DFT results

With r2SCAN, we obtain for Sr2BiTaO6 (space group P21/c) a maximum eigenvalue of the hole effective-mass tensor of 0.74 m_0, an energy separation to the next band at the valence band maximum of 0.00 eV, a minimum interband spacing to the next-higher band over near-edge electron states of 0.22 eV, a closest approach in energy of the top valence band to the next lower band around the VBM of 0.00 eV, an absolute CBM offset between spin channels of 0.00 eV and an energy separation between the VBM and the opposite-spin valence band edge of 0.00 eV.
With r2SCAN, we obtain for A15 Mo3Ge a crystal density of 9.91 g/cm³ and an electronic DOS g(EF) of 0.49 per eV per atom. When it is measured, the density is 9.7 g/cm³ (cubic).
Calculations on orthorhombic InSb(P2O7)2 (space group Pna21) with r2SCAN+rVV10 yield a formation energy from the elements of -2.21 eV atom⁻¹.
With optB86b-vdW, we obtain for hexagonal BaAuSb (space group P63/mmc) a crystal density of 8.25 g/cm³, a decomposition energy ΔEd (compound minus competing phases) of -115 meV per atom and an electronic DOS g(EF) of 0.04 per eV per atom.
Calculations on ScNiAl2 (space group Cmcm) with r2SCAN, from the Fermi surface yield an average plasma frequency of 4.03 eV.
With r2SCAN+rVV10, we obtain for monoclinic Zn2P2Se6 (space group C2/m) a maximum eigenvalue of the hole effective-mass tensor of 4.08 m_0, an energy separation to the next band at the valence band maximum of 0.68 eV, a minimum interband spacing to the next-higher band over near-edge electron states of 0.89 eV, a closest approach in energy of the top valence band to the next lower band around the VBM of 0.40 eV, an absolute CBM offset between spin channels of 0.00 eV and an energy separation between the VBM and the opposite-spin valence band edge of 0.00 eV.
Calculations on orthorhombic Mg4HgIn (space group Pmmm) with r2SCAN yield a total magnetic moment per atom of 0.00 μB/atom.
With Boltzmann equation in r2SCAN, we obtain for FeAsTe (space group P21/c) (temperature: 300) a lattice thermal conductivity (κxx + κyy + κzz)/3 at 300 K in r2SCAN of 17.5 W m⁻¹ K⁻¹, a minimum principal component of κph(300 K) from the BTE at the r²SCAN level of 15.12 W m⁻¹ K⁻¹, a ratio of κL in the most conductive direction to that in the least conductive at 300 K (Boltzmann transport, r²SCAN) of 1.28, an average frequency-normalised phonon linewidth at 300 K (Boltzmann transport, r2SCAN) of 0.3 % and a fractional contribution of intermode tunnelling to κph at T = 300 K from the phonon Boltzmann equation in r2SCAN of 1 %.
With r2SCAN, we obtain for KCdSn3 (space group I4mm) a volume of 30.8 Å³ per atom.
With PBEsol, we obtain for rhombohedral TlInPb2 (space group R-3m) an electrical resistivity at 300 K of 17.9 μΩ cm.
With HSE06, we obtain for tetragonal Li2SrGeO4 (space group I-42m) a computed smallest direct band-gap energy Eg,dir of 6.14 eV, a crystal density of 4.21 g/cm³ and a decomposition energy ΔEd (compound minus competing phases) of 8 meV per atom.
Calculations on marcasite FeTe2 with r2SCAN yield a computed band gap of 0.43 eV. When FeTe2 (Pnnm) is measured, the band gap is 0.35 eV (electrical transport).